At the rev-vdW-DF2 level, Au3NbW2 (space group No. 123) (lattice fixed to that of NbW2Ir3) shows an electronic DOS in a window of about ±0.2 eV centered on the Fermi energy of 0.930 states/eV per atom.
At the GGA-PBEsol level, Pt2RhSn (space group No. 123) (uniaxially strained by +2.4% along [110]) shows an electronic DOS in a window of about ±0.2 eV centered on the Fermi energy of 0.631 states/eV per atom, a Fermi velocity averaged over the Fermi surface of 2.958 10⁵ m/s, a strain-induced change in total energy of 7.282 meV per atom and a uniaxial stress (tension positive) of 5.681 GPa.
According to MVS, Ge3Ni2Ru (space group No. 123) has an electronic DOS in a window of about ±0.2 eV centered on the Fermi energy of 0.305 states/eV per atom.
At the HSE level, NaMgLaAg (space group F-43m) shows an electronic DOS in a window of about ±0.2 eV centered on the Fermi energy of 0.829 states/eV per atom and a Fermi velocity averaged over the Fermi surface of 4.173 10⁵ m/s.
At the revTPSS level, L12 trinickel aluminide shows an electronic DOS in a window of about ±0.2 eV centered on the Fermi energy of 0.714 states/eV per atom, a Fermi velocity averaged over the Fermi surface of 2.710 10⁵ m/s, a spin polarisation near the Fermi level of -55.95 % and a maximum atom-resolved spin moment of 0.290 μB. In experiments on it, the ordered moment is 0.075 μB (cubic Cu3Au type (L1_2), for Ni, magnetisation).
At the r²SCAN level, AuCoSe2 (space group P63/mmc) (on the lattice of AuCoS2) shows an electronic DOS in a window of about ±0.2 eV centered on the Fermi energy of 0.162 states/eV per atom.
At the DFT-LDA level, HfNi2As2 (space group P-3m1) shows an electronic DOS in a window of about ±0.2 eV centered on the Fermi energy of 0.546 states/eV per atom.
According to revTPSS, alpha-Cr2Ti (-3% (001) biaxial strain) has an electronic DOS in a window of about ±0.2 eV centered on the Fermi energy of 0.538 states/eV per atom, a strain-induced change in total energy of 24.88 meV per atom and an average in-plane normal stress (+ tensile, − compressive) of -10.11 GPa.
According to GGA-PBEsol, Rh2PdZn3 (space group P4/mmm) (+0.5% biaxial strain in the (100) plane) has an electronic DOS in a window of about ±0.2 eV centered on the Fermi energy of 0.421 states/eV per atom, a strain-induced change in total energy of 0.430 meV per atom and an average in-plane normal stress (+ tensile, − compressive) of 1.016 GPa.
At the HSE03 level, Al6CuRu (space group No. 225) (remark: doubtful) shows an electronic DOS in a window of about ±0.2 eV centered on the Fermi energy of 0.415 states/eV per atom.
According to r²SCAN+SOC, Ti3Pt4 (space group I4/mmm) has an electronic DOS in a window of about ±0.2 eV centered on the Fermi energy of 0.710 states/eV per atom.
According to optPBE-vdW, Mg2NiPd (space group No. 225) (lattice fixed to that of Mg2NiCu) has an electronic DOS in a window of about ±0.2 eV centered on the Fermi energy of 0.516 states/eV per atom, a Fermi velocity averaged over the Fermi surface of 5.863 10⁵ m/s and a maximum atom-resolved spin moment of 0.000 μB.
At the DFT-LDA level, C3NbSiW (space group No. 156) shows an electronic DOS in a window of about ±0.2 eV centered on the Fermi energy of 0.429 states/eV per atom.
According to HSE, Sb2TaTi5 (space group No. 115) has an electronic DOS in a window of about ±0.2 eV centered on the Fermi energy of 1.182 states/eV per atom.
At the SG4 level, MoPt2-type VPt2 (space group Immm) (-2.25% biaxial strain in the (010) plane) shows an electronic DOS in a window of about ±0.2 eV centered on the Fermi energy of 0.634 states/eV per atom, a Fermi velocity averaged over the Fermi surface of 5.095 10⁵ m/s, a strain-induced change in total energy of 17.80 meV per atom and an average in-plane normal stress (+ tensile, − compressive) of -9.247 GPa.
At the HSE level, Au4HfMgZn2 (space group No. 123) shows an electronic DOS in a window of about ±0.2 eV centered on the Fermi energy of 0.301 states/eV per atom.
According to r²SCAN, Ag2AuMnS4 (space group No. 121) has an electronic DOS in a window of about ±0.2 eV centered on the Fermi energy of 0.490 states/eV per atom, a spin polarisation near the Fermi level of 51.72 % and a maximum atom-resolved spin moment of 3.057 μB.
According to HSE, Hf5Mo (space group No. 65) (lattice fixed to that of Ta5Mo) has an electronic DOS in a window of about ±0.2 eV centered on the Fermi energy of 0.790 states/eV per atom.
According to HSE, AlCTa2 MAX phase (space group No. 194) has an electronic DOS in a window of about ±0.2 eV centered on the Fermi energy of 0.288 states/eV per atom.
According to DFT-LDA, hcp Co (space group P63/mmc) (+1.5% shear strain between [1-100] and [0001]) has an electronic DOS in a window of about ±0.2 eV centered on the Fermi energy of 0.821 states/eV per atom, a Fermi velocity averaged over the Fermi surface of 3.623 10⁵ m/s, a spin polarisation near the Fermi level of -63.61 %, a maximum atom-resolved spin moment of 1.605 μB, a strain-induced change in total energy of 0.843 meV per atom and a tangential stress of 1.786 GPa. In the lab, unstrained Co (P63/mmc) shows an ordered moment of 1.71 μB (powder, for Co).
According to GGA-PBEsol, Ag3Ni2Rh (space group No. 123) (lattice fixed to that of RhNi2Zn3) has an electronic DOS in a window of about ±0.2 eV centered on the Fermi energy of 1.273 states/eV per atom, a spin polarisation near the Fermi level of -38.28 % and a maximum atom-resolved spin moment of 0.484 μB.
According to GGA-PBEsol, Al3CoTa2 (space group No. 166) (at 5 GPa) has an electronic DOS in a window of about ±0.2 eV centered on the Fermi energy of 0.765 states/eV per atom, an isotropically averaged Drude plasma energy of 3.692 eV, an in-plane Drude plasma frequency of 3.639 eV, a ρ0λ averaged over transport directions of 12.32 10⁻¹⁶ Ω m², a bulk resistivity × MFP, basal plane of 12.99 10⁻¹⁶ Ω m² and a c-axis resistivity–mean free path product of 11.16 10⁻¹⁶ Ω m².
According to r²SCAN, Bi3PdZr2 (space group No. 115) (lattice fixed to that of Zr2PdSb3) has an electronic DOS in a window of about ±0.2 eV centered on the Fermi energy of 0.521 states/eV per atom.
According to HSE, Ni2TeY2 (space group No. 187) (+2% (0001) biaxial strain) has an electronic DOS in a window of about ±0.2 eV centered on the Fermi energy of 0.576 states/eV per atom, a strain-induced change in total energy of 6.762 meV per atom and an average in-plane normal stress (+ tensile, − compressive) of 2.804 GPa.
According to SG4, CGe3Si2 (space group No. 156) has an electronic DOS in a window of about ±0.2 eV centered on the Fermi energy of 0.105 states/eV per atom.
According to GGA-PBEsol, GaSiZr6 (space group No. 200) has an electronic DOS in a window of about ±0.2 eV centered on the Fermi energy of 1.243 states/eV per atom, a Hill-averaged shear modulus GH of 49.00 GPa, a modulus of elasticity (Hill average) of 128.6 GPa, a C11 of 203.7 GPa, a C12 of 69.10 GPa and a C44 of 39.54 GPa.
According to HSE, AlHfNiZn (space group No. 216) has an electronic DOS in a window of about ±0.2 eV centered on the Fermi energy of 0.288 states/eV per atom and a Fermi velocity averaged over the Fermi surface of 7.869 10⁵ m/s.
At the r²SCAN+rVV10 level, HfS2Se4V2 (space group No. 156) shows an electronic DOS in a window of about ±0.2 eV centered on the Fermi energy of 0.395 states/eV per atom, a spin polarisation near the Fermi level of 80.61 % and a maximum atom-resolved spin moment of 1.343 μB.
At the PBEsol+SOC level, MnPd5 (space group Cmmm) shows an electronic DOS in a window of about ±0.2 eV centered on the Fermi energy of 1.149 states/eV per atom, a maximum atom-resolved spin moment of 3.885 μB and a largest single-atom μ_orb (magnitude) of 0.011 μB.
At the HSEsol level, Mo3Si2V3 (space group No. 155) shows an electronic DOS in a window of about ±0.2 eV centered on the Fermi energy of 0.272 states/eV per atom.
According to HSE, AlGaRh4Sn2 (space group No. 47) (lattice fixed to that of Co4GaAlSn2) has an electronic DOS in a window of about ±0.2 eV centered on the Fermi energy of 0.562 states/eV per atom.
According to optPBE-vdW, GePt2 (space group No. 194) has an electronic DOS in a window of about ±0.2 eV centered on the Fermi energy of 0.532 states/eV per atom.